{"compound": "tetragonal ZrAu₄", "space_group": "No. 87", "method": "PBEsol", "mean atomic volume [Å³ per atom]": 17.5}
{"compound": "orthorhombic Nb₅Ag", "space_group": "No. 65", "method": "HSE06", "mean atomic volume [Å³ per atom]": 17.8}
{"compound": "monoclinic Ta₂FeMo₂Ni", "space_group": "No. 12", "method": "PBEsol", "mean atomic volume [Å³ per atom]": 14.5}
{"compound": "TiSi3O8", "space_group": "P2/m", "method": "PET-OMat-S (machine-learned potential)", "mean atomic volume [Å³ per atom]": 8.7}
{"compound": "hexagonal ZrRu₆P₄", "space_group": "No. 187", "method": "PET-OMAD-S (machine-learned potential)", "mean atomic volume [Å³ per atom]": 13.4}
{"compound": "orthorhombic CaSn₂Se₃", "space_group": "No. 71", "method": "optB86b-vdW", "mean atomic volume [Å³ per atom]": 27.0}
{"compound": "L10 TaIr", "system": "+1% uniaxial strain along [100]", "method": "PET-OMAD-S (machine-learned potential)", "mean atomic volume [Å³ per atom]": 15.7, "measured": "unstrained TaIr (Pmma): volume = 15.47 Å³/atom (diffraction)"}
{"compound": "trigonal Li₃CeBi₂", "space_group": "No. 164", "system": "-1.5% biaxial strain in the (10-10) plane", "method": "r²SCAN", "mean atomic volume [Å³ per atom]": 23.7, "measured": "unstrained Li3CeBi2 (P-3m1): volume = 23.63 Å³/atom (200 K, diffraction)"}
{"compound": "Ba2ZrSnO6", "space_group": "R-3", "method": "r²SCAN", "mean atomic volume [Å³ per atom]": 14.5}
{"compound": "monoclinic Y₄HfZrN₆", "space_group": "No. 12", "system": "-2.4% biaxial strain in the (001) plane", "method": "r²SCAN", "mean atomic volume [Å³ per atom]": 13.0}
{"compound": "rhombohedral cadmium chloride (CdCl₂)", "space_group": "No. 166", "method": "PET-OMAD-S+D3(BJ) (machine-learned potential)", "mean atomic volume [Å³ per atom]": 23.3}
{"compound": "orthorhombic CuSi₂P₃", "space_group": "No. 44", "system": "-1% biaxial strain in the (100) plane", "method": "PET-OMAD-S (machine-learned potential)", "mean atomic volume [Å³ per atom]": 17.5}
{"compound": "cubic Tl₃VSe₄", "space_group": "No. 217", "system": "+1.5% biaxial strain in the (111) plane", "method": "PET-OMAD-S (machine-learned potential)", "mean atomic volume [Å³ per atom]": 28.2}
{"compound": "InGaBAlP4", "space_group": "Pm", "method": "r²SCAN", "mean atomic volume [Å³ per atom]": 19.3}
{"compound": "tetragonal Ta₃Nb₅", "space_group": "No. 123", "method": "r²SCAN", "mean atomic volume [Å³ per atom]": 18.0}
{"compound": "Ga5PSb4", "space_group": "R3m", "method": "r²SCAN", "mean atomic volume [Å³ per atom]": 27.1}
{"compound": "tetragonal Ni₂ZrGe₂", "space_group": "No. 139", "method": "SCAN", "mean atomic volume [Å³ per atom]": 14.5}
{"compound": "LaZnPO", "space_group": "R-3m", "system": "-1.5% uniaxial strain along [11-20]", "method": "HSE06", "mean atomic volume [Å³ per atom]": 18.4}
{"compound": "monoclinic TiSnS₂Se₂", "space_group": "No. 6", "system": "at 6 GPa", "method": "r²SCAN+D3(BJ)", "mean atomic volume [Å³ per atom]": 20.2}
{"compound": "Sr3As2", "space_group": "P-3m1", "method": "r²SCAN", "remark": "doubtful: it relaxed to a cell whose proportions differ from the given one's by over 8%", "mean atomic volume [Å³ per atom]": 33.6}
{"compound": "trigonal germanium monosulfide (GeS)", "space_group": "No. 156", "system": "+2% biaxial strain in the (0001) plane", "method": "r²SCAN+rVV10", "mean atomic volume [Å³ per atom]": 24.0, "measured": "unstrained GeS (Pnma): volume = 20.48 Å³/atom (diffraction)"}
{"compound": "tetragonal Cs₂SrMnI₄Br₂", "space_group": "No. 139", "method": "r²SCAN", "mean atomic volume [Å³ per atom]": 42.6}
{"compound": "cubic LiTeF₆", "space_group": "No. 225", "method": "r²SCAN-L", "mean atomic volume [Å³ per atom]": 15.5}
{"compound": "LaPd2Ga", "space_group": "P63/mmc", "method": "MACE-MPA-0 (machine-learned potential)", "mean atomic volume [Å³ per atom]": 21.1}
{"compound": "tetragonal Au₅Cu", "space_group": "No. 123", "method": "SOGGA", "mean atomic volume [Å³ per atom]": 15.8}
{"compound": "tetragonal Zr₅GeTa₂C₂", "space_group": "No. 139", "method": "HISS", "mean atomic volume [Å³ per atom]": 17.8}
{"compound": "Pb2SnBr6", "space_group": "R-3m", "method": "rev-vdW-DF2", "mean atomic volume [Å³ per atom]": 34.7}
{"compound": "trigonal BaHfAs₂O₈", "space_group": "No. 147", "method": "PBEsol", "mean atomic volume [Å³ per atom]": 15.5}
{"compound": "tetragonal Li₂GeMoN₄", "space_group": "No. 82", "system": "+1% biaxial strain in the (001) plane", "method": "PET-OMAD-S (machine-learned potential)", "mean atomic volume [Å³ per atom]": 11.9}
{"compound": "tetragonal NbCo₃Al₂", "space_group": "No. 123", "method": "r²SCAN+rVV10", "mean atomic volume [Å³ per atom]": 12.0}
{"compound": "hexagonal NbAl₂", "space_group": "No. 191", "method": "HSE06", "mean atomic volume [Å³ per atom]": 16.1}
{"compound": "tetragonal MoWO₄", "space_group": "No. 123", "method": "HISS", "mean atomic volume [Å³ per atom]": 9.8}